DFT results

Ni9Zn7Sb8 (Fm-3m) by PBE -> maximum local spin moment 0.000 Bohr magnetons
Fe3RhN (Pm-3m) by LDA -> maximum local spin moment 1.591 Bohr magnetons, Poisson's ratio from the Hill-averaged bulk and shear moduli 0.272, longitudinal sound velocity v$_l$ (polycrystalline) 6.182 km/s, polycrystalline transverse sound velocity 3.459 km/s, Debye temperature derived from elastic moduli 529.6 K
MnNiMo2O8 (C2/m) by PBE+U -> maximum local spin moment 4.570 Bohr magnetons
monoclinic CsCrP$_2$Se$_7$ (C2), +1% uniaxial strain along [100] by PBEsol+U -> maximum local spin moment 3.180 Bohr magnetons
triclinic Mn$_3$FeCu$_3$O$_8$ (P$\bar{1}$) by r2SCAN -> maximum local spin moment 4.310 Bohr magnetons
rhombohedral YZr$_2$Co$_9$ (R3m) by PBE -> maximum local spin moment 1.280 Bohr magnetons
tetragonal gadolinium oxysulfide (I4/mmm) by PBEsol -> maximum local spin moment 6.776 Bohr magnetons; vs expt.: Gd2O2S (P-3m1): ordered moment = 6.78 μB (powder, for Gd, 1.8 K, magnetisation plateau above 12 T)
orthorhombic Rb$_2$VO$_3$ (Cmce) by PBE+U -> maximum local spin moment 0.930 Bohr magnetons
orthorhombic GdNb$_2$Fe$_{10}$ (Immm) by PBE+U -> maximum local spin moment 7.040 Bohr magnetons
tetragonal CuGe$_2$Pb$_3$O$_6$ (P4mm) by PBE -> maximum local spin moment 0.072 Bohr magnetons
V2GeO4F2 (Pnma) by r²SCAN+rVV10 -> maximum local spin moment 1.521 Bohr magnetons
CdI2-type manganese(II) iodide, at 8 GPa by LDA (remark: not the ground state) -> maximum local spin moment 4.260 Bohr magnetons; vs expt.: MnI2 (hexagonal, P-3m1) at ambient pressure: ordered moment = 4.6 μB (for Mn, neutron diffraction)
O3-potassium chromium disulfide by PBEsol -> maximum local spin moment 2.900 Bohr magnetons; vs expt.: ordered moment = 3.04 μB (for Cr, powder neutron diffraction)
tetragonal Cs$_2$Na$_4$Ni$_2$O$_5$ (P4$_2$/mnm) by r2SCAN -> maximum local spin moment 1.350 Bohr magnetons
monoclinic RbCoGe$_3$O$_8$ (C2) by r2SCAN -> maximum local spin moment 3.000 Bohr magnetons
orthorhombic Li$_2$CoCl$_4$ (Cmmm) by r2SCAN -> maximum local spin moment 2.617 Bohr magnetons; vs expt.: ordered moment = 2.1 μB (for Co, 1.5 K, zero-field neutron powder diffraction)
orthorhombic CoNi$_3$O$_4$ (Cmmm), +2% uniaxial strain along [001] by HSEsol -> maximum local spin moment 2.621 Bohr magnetons
CuSeO4 (Cmcm) by PBE+U -> maximum local spin moment 0.774 Bohr magnetons; vs expt.: CuSeO4 (Pnma): ordered moment = 0.9 μB (for Cu, 7.2 K)
rhombohedral MnCo$_3$PbGa$_3$ (R3), +1% biaxial strain in the (0001) plane by PW91 -> maximum local spin moment 3.073 Bohr magnetons
Fe2OF3 (Cmcm), +1% biaxial strain in the (001) plane by SCAN (remark: not the ground state) -> maximum local spin moment 4.031 Bohr magnetons
CdNi$_2$Br$_6$, 2D sheet by HSE06 -> maximum local spin moment 1.578 Bohr magnetons
MnFeGa2F10 (C2/m), +1.5% biaxial strain in the (001) plane by PBE -> maximum local spin moment 4.063 Bohr magnetons, half-trace of the in-plane stress tensor (compression negative) 1.742 GPa
hexagonal YCr$_3$FeC (P6/mmm) by PBE -> maximum local spin moment 1.790 Bohr magnetons
monoclinic SiVN$_2$F$_2$ (Pm) by PBEsol -> maximum local spin moment 0.664 Bohr magnetons
Li2Co12As7 (P-6) by PBE -> maximum local spin moment 0.410 Bohr magnetons
tetragonal Cs$_2$KCrF$_7$ (P4/mbm) by PBE+U -> maximum local spin moment 2.000 Bohr magnetons
Cu3Cr2MnO6 (C2/m) by r2SCAN -> maximum local spin moment 3.890 Bohr magnetons
trigonal Eu$_2$ZnGe$_3$ (P$\bar{3}$m1) by PBE+U -> maximum local spin moment 6.740 Bohr magnetons
cubic Cr$_6$Co$_{16}$Ge$_7$ (Fm$\bar{3}$m) by PBE -> maximum local spin moment 2.680 Bohr magnetons
monoclinic La$_2$Ni$_{15}$In$_{11}$ (Cm) by PBE -> maximum local spin moment 0.000 Bohr magnetons
orthorhombic WVMo$_2$O$_8$ (Pmmm) by PBE (remark: doubtful) -> maximum local spin moment 0.565 Bohr magnetons
cubic YNiBi (F$\bar{4}$3m), on the lattice of YPdBi by PBEsol -> maximum local spin moment 0.000 Bohr magnetons